Formula  Symmetry  Case  Theory  Remark  Result  experiment
CaAs  P-62m  +0.5% uniaxial strain along [0001]  vdW-DF-C09  -  density of states within about 0.4 eV of the Fermi level 0.127 states/eV per atom  -
orthorhombic LiGe₆  Cmcm  -  r2SCAN  -  density of states within about 0.4 eV of the Fermi level 0.270 states/eV per atom  -
triclinic C₁₀H₆Cl₂AgI₄N₂  P1̄  at the lattice parameters of C₁₀H₆Cl₂CuI₄N₂  rVV10  -  density of states within about 0.4 eV of the Fermi level 0.124 states/eV per atom  -
cubic LuCu₆N₈  Fm3̄m  -  r2SCAN  -  density of states within about 0.4 eV of the Fermi level 0.331 states/eV per atom; spin polarisation near the Fermi level -24.21 %; shear modulus (Hill average) 35.80 GPa; Young's modulus (Hill average) 99.60 GPa; elastic constant C11 194.4 GPa; elastic constant C12 131.5 GPa  -
tetragonal UPd₂Si₂  I4/mmm  -  LDA (VWN)  -  density of states within about 0.4 eV of the Fermi level 1.555 states/eV per atom; largest spin moment on one atom 1.807 μB  ordered moment = 2.2 μB (for U, give or take 0.1, at 5 K, by neutron diffraction, on a single crystal)
tetragonal Ni₂HgGa  P4₂/mmc  -  PBEsol  -  density of states within about 0.4 eV of the Fermi level 0.559 states/eV per atom  -
tetragonal SrRh₂Si₂  I4/mmm  -  HSE06  -  density of states within about 0.4 eV of the Fermi level 0.235 states/eV per atom  -
C10H12Cl2AuN4O2  P-1  -  HSE06+D3(BJ)  doubtful: a missing or small moment may come from starting with too little spin, or none  density of states within about 0.4 eV of the Fermi level 0.080 states/eV per atom  -
orthorhombic Cr₃Rh₁₃  Amm2  -  BLYP  -  density of states within about 0.4 eV of the Fermi level 1.186 states/eV per atom; spin polarisation near the Fermi level 10.62 %; largest spin moment on one atom 1.450 μB  -
orthorhombic NbPt  Pnma  at the lattice parameters of NbCo  vdW-DF-cx  -  density of states within about 0.4 eV of the Fermi level 0.663 states/eV per atom  -
Mn5C2  C2/c  -  PBEsol  -  density of states within about 0.4 eV of the Fermi level 1.113 states/eV per atom  -
cubic CmPd₃  Pm3̄m  uniaxial strain ε = +1.5% along [110]  PBEsol  -  density of states within about 0.4 eV of the Fermi level 0.603 states/eV per atom; largest spin moment on one atom 6.611 μB; energy relative to the unstrained cell 1.787 meV/atom; uniaxial stress, positive in tension 2.203 GPa  -
trigonal VMo₃S₇Se  P3m1  at the lattice parameters of NbMo₃S₇Se  rVV10  -  density of states within about 0.4 eV of the Fermi level 0.147 states/eV per atom; spin polarisation near the Fermi level -38.94 %; shear modulus (Hill average) 29.78 GPa; Young's modulus (Hill average) 73.89 GPa; elastic constant C11 174.3 GPa; elastic constant C12 47.45 GPa  -
monoclinic Sc₃As₂Se  C2/m  C2/m-type ordering  LDA  -  density of states within about 0.4 eV of the Fermi level 0.359 states/eV per atom  -
orthorhombic Ni₅Al₆  Immm  -  PBEsol  -  density of states within about 0.4 eV of the Fermi level 0.404 states/eV per atom; shear modulus (Hill average) 78.03 GPa; Young's modulus (Hill average) 200.5 GPa; Poisson's ratio (Hill average) 0.285; longitudinal speed of sound in a polycrystal 6.865 km/s; transverse speed of sound in a polycrystal 3.765 km/s  -
cubic CaCu₃O₄  Pm3̄n  -  PBEsol  -  density of states within about 0.4 eV of the Fermi level 0.400 states/eV per atom  -
tetragonal MoCu₃S₄  P4̄2m  -  HSE06  -  density of states within about 0.4 eV of the Fermi level 0.252 states/eV per atom  -
cubic YMo₄Cu₃O₁₂  Im3̄  -  rMS-RPBEl  -  density of states within about 0.4 eV of the Fermi level 0.513 states/eV per atom  -
tetragonal Ni₁₀AlGaAs₂  I4/mmm  -  optB86b-vdW  doubtful: the average over energy may be far from the value at the Fermi level itself, and can even change the other way  density of states within about 0.4 eV of the Fermi level 0.413 states/eV per atom  -
triclinic Sc₂Al₃SiGe  P1̄  (001) plane strained biaxially by +4.5%, remaining dimensions unchanged  HSE03  -  density of states within about 0.4 eV of the Fermi level 0.289 states/eV per atom  -
trigonal Ta₂VSnSe₈  P3m1  uniaxial [112̄0] strain of -3%, laterally clamped  optB88-vdW  -  density of states within about 0.4 eV of the Fermi level 0.484 states/eV per atom; spin polarisation near the Fermi level 30.61 %; largest spin moment on one atom 1.361 μB  -
triclinic TiNiAl₄  P1̄  -  PBEsol  -  density of states within about 0.4 eV of the Fermi level 0.530 states/eV per atom; energy relative to the F222 order -94.07 meV/atom  -
orthorhombic Ti₅VAg₈  Cmmm  (001) biaxial strain, ε = +2.4%  PBEsol  not the ground state  density of states within about 0.4 eV of the Fermi level 0.756 states/eV per atom; spin polarisation near the Fermi level 14.37 %; largest spin moment on one atom 2.076 μB; energy relative to the unstrained cell 14.47 meV/atom; mean in-plane stress, positive in tension 5.543 GPa  -
orthorhombic Mn₃NP  Cmcm  without spin polarization  LDA  -  density of states within about 0.4 eV of the Fermi level 1.402 states/eV per atom  -